At the DFT (LDA) level, ZnAl2GeO6 (#187) (at 4.5 GPa) shows a DOS near EF (about ±0.2 eV) of 0.080 states/eV per atom.
According to r2SCAN+D3(BJ)-ATM, CdI2-type HfS2 (remark: without LO-TO splitting) has a top zone-centre optical mode of 334 cm-1. In the lab, HfS2 (P-3m1) shows a highest zone-centre phonon of 336 cm⁻¹ (single crystal, Raman scattering).